When Na6AsPSe8 in P-4 is calculated with DFT-PBEsol (remark: doubtful), the orientationally averaged electronic relative permittivity ε_r,∞ is 5.939.

When Se-site As (site 3 of 3) in Ga2In2Se3Te in P3m1 (1 out of 12) is calculated with PBE+D3(BJ) (remark: doubtful), the substitution energy is 1.42 eV.

We ran DFT (LDA) on Sn-site Ga in SnSbPS6 in R3 (1 out of 4) (remark: doubtful) and found that its total magnetization of the cell is 0.043 μB and its max. atomic spin moment m_s is 0.002 μB.

We ran r²SCAN+rVV10 on the (001) surface of pseudobrookite-type magnesium dititanate (5.1 Å thick) and found that its ionization potential is 6.33 eV.

When the (11-20) surface of Mg2PCl in P-6m2 (11.2 Å thick) is calculated with DFT (LDA), the calculated bandgap energy is 1.34 eV.

We ran DFT-r2SCAN on the neutral N self-interstitial in willemite-II silicon nitride (28 atoms/cell) and found that its total magnetization of the cell is 1 μB and its max. atomic spin moment m_s is 0.336 μB.

When a 2D slab of Sb2SSeTe in P21/m (2 layers thick) is calculated with r²SCAN+rVV10, the electron effective mass m* is 0.13 m₀.

When ordered In0.5Al0.5N in Pmn21 is calculated with DFT (LDA), the Voigt–Reuss–Hill shear modulus is 83.48 GPa, the E_VRH is 215.6 GPa, the Poisson's ratio (Voigt–Reuss–Hill average) is 0.291, the Vickers hardness (empirical model) is 12.61 GPa, the longitudinal acoustic velocity (polycrystalline average) is 7.082 km s⁻¹ and the speed of sound (shear waves, polycrystal) is 3.842 km s⁻¹.

When Ti3CoPd2Ge3 in Amm2 is calculated with DFT (LDA), the near-Fermi-level density of states (DOS, window half-width ≈ 0.4 eV) is 0.756 states/eV per atom.

When the (110) surface of L10 CuNi (14.0 Å thick) is calculated with DFT-PBEsol (remark: doubtful), the near-Fermi-level density of states (DOS, window half-width ≈ 0.2 eV) is 1.309 states/eV per atom.

We ran DFT-PBEsol on a neutral vacant Zr site (site 2 of 2) in Zr2SiGeO8 in C2 (24-atom supercell, referenced to the pure elements) (remark: doubtful: it relaxed to a cell whose proportions differ from the given one's by over 8%) and found that its defect formation enthalpy ΔH_f is 16.73 eV.

When Sn2Si3Ge5 in Cm is calculated with DFT-HSE06, the calculated max. energy gap near E_F is 0.830 eV and the calculated ε(lowest unoccupied) − ε(highest occupied) is 0.830 eV.

We ran PET-OMat-S (machine-learned potential) on PdAuSn2 in P-3m1 and found that its enthalpy of formation is -0.36 eV/atom.

We ran DFT-PBEsol on the (100) surface of NiRuGe2 in Pmn21 (6.3 Å thick) and found that its mean NN distance is 2.351 Å, its slab thickness between the outermost nuclei is 4.679 Å and its shortest interatomic distance d_min is 2.312 Å.

When the (001) surface of Au2Ti in I4/mmm (16.9 Å thick) is calculated with DFT-r2SCAN (remark: doubtful: it includes the strain energy of another functional's geometry), the E_surf is 1.74 J m⁻².

We ran DFT-PBE on the (010) surface of HfTi2CN2 in Immm (8.9 Å thick) and found that its near-Fermi-level density of states (DOS, window half-width ≈ 0.2 eV) is 0.322 states/eV per atom.

We ran DFT-r2SCAN on a 2D slab of 1T-PtSSe (1 ML) (remark: doubtful) and found that its electron affinity (EA) is 4.89 eV.

When the (10-10) surface of PbMg5 in P-62m (19.3 Å thick) is calculated with DFT-PBEsol, the near-Fermi-level density of states (DOS, window half-width ≈ 0.2 eV) is 0.510 states/eV per atom.

We ran DFT-HSE06 on the (110) surface of cubic KBH4 in F-43m (9.4 Å film) and found that its electron affinity (EA) is 0.98 eV.

We ran DFT-r2SCAN on BiV3Sb in R-3m and found that its near-Fermi-level density of states (DOS, window half-width ≈ 0.4 eV) is 0.820 states/eV per atom.

We ran DFT-r2SCAN on Bi substituting for Si in β-MoSi2 in P6222 (1 in 18) and found that its unit-cell edge length a is 4.653 Å, its cell parameter along the c axis is 6.656 Å, its average bond length at the dopant site (10 nearest neighbors) is 2.766 Å and its relative change in volume per atom is 4.318 %.

We ran MACE-MPA-0 (machine-learned potential) on CuCoV in I4mm and found that its min. optical phonon freq. at Γ (imag. as negative) is 160.5 1/cm.

Measurements on bulk PbBr2 (Pnma) find a band gap of 4.1 eV (8 K, two-photon excitation spectroscopy). When a 2D slab of lead(II) bromide in P63mc (3 layers thick) is calculated with rVV10, the calculated lowest direct band-gap energy E_dir is 2.394 eV.

We ran optB88-vdW on NbSi2 in P3112 and found that its near-Fermi-level density of states (DOS, window half-width ≈ 0.4 eV) is 0.316 states/eV per atom.